Computed values

Crystal; Symmetry; System; Method; Remark; Result; observed
Ta5WRu6; Immm; -; GGA-PBEsol; -; lowest Γ-point phonon frequency excluding acoustic modes (imaginary reported as negative) 59.46 cm⁻¹; -
Ta2SC; P63/mmc; -; PET-MAD-S 1.6 (machine-learned potential); -; lowest Γ-point phonon frequency excluding acoustic modes (imaginary reported as negative) 66.03 cm⁻¹; -
ReNb2S3Se3; P3m1; -; r2SCAN+D3(BJ); -; mean density of states in a window of roughly ±0.2 eV centred on EF 0.876 states/eV per atom; -
infinite-layer CuSrO2; P4/mmm; -; TPSS; -; "mean density of states in a window of roughly ±0.2 eV centred on EF 0.180 states/eV per atom; Fermi velocity averaged over the Fermi surface 6.728 10⁵ m/s"; -
SiSn; P63mc; +3% biaxial strain in (0001), no Poisson relaxation; GGA-PBEsol; -; "strain energy Es 20.78 meV atom⁻¹; average in-plane stress (tensile positive) 3.970 GPa"; -
Cu4NiRh5; P3m1; -; r²SCAN; -; mean density of states in a window of roughly ±0.2 eV centred on EF 1.293 states/eV per atom; -
hexagonal Sb2Te; P-3m1; -1.5% strain applied along the [11-20] axis; rVV10; -; cell volume per atom 33.7 Å³/atom; -
CuCd2GaTe4; I-42m; -; GAM; -; heat of formation -0.29 eV per atom; -
LiHfRhGe; F-43m; -; HSE06; -; electron effective mass 0.57 m0; -
SrNbNO2; I4/mcm; -; vdW-DF3-opt2; -; energy relative to the Ima2 phase 47.59 meV atom⁻¹; -
GaAu; P21/m; -; r²SCAN; doubtful; Fermi velocity averaged over the Fermi surface 9.671 10⁵ m/s; -
Al4NiGd2Si2; I4/mmm; -; r²SCAN; -; calculated energy band gap 0.00 eV; -
ZnAg2GeSe2Te2; P1; -; GGA-PBEsol; -; mean density of states in a window of roughly ±0.4 eV centred on EF 0.384 states/eV per atom; -
CoCeSi; P4/nmm; -; GGA-PBEsol; -; magnetization M 0.40 μB per atom; -
TiZrSSe3; Pm; +0.5% strain applied along the [001] axis; LDA; -; calculated energy band gap 0.00 eV; -
Sr2FeO4; I4/mmm; spins up-up-down-down; GGA-PBEsol; -; "mean density of states in a window of roughly ±0.4 eV centred on EF 0.325 states/eV per atom; maximum local spin moment 2.795 μB"; Sr2FeO4 (I4/mmm): ordered moment 2.65 μB (for Fe, 1.8 K, neutron powder diffraction)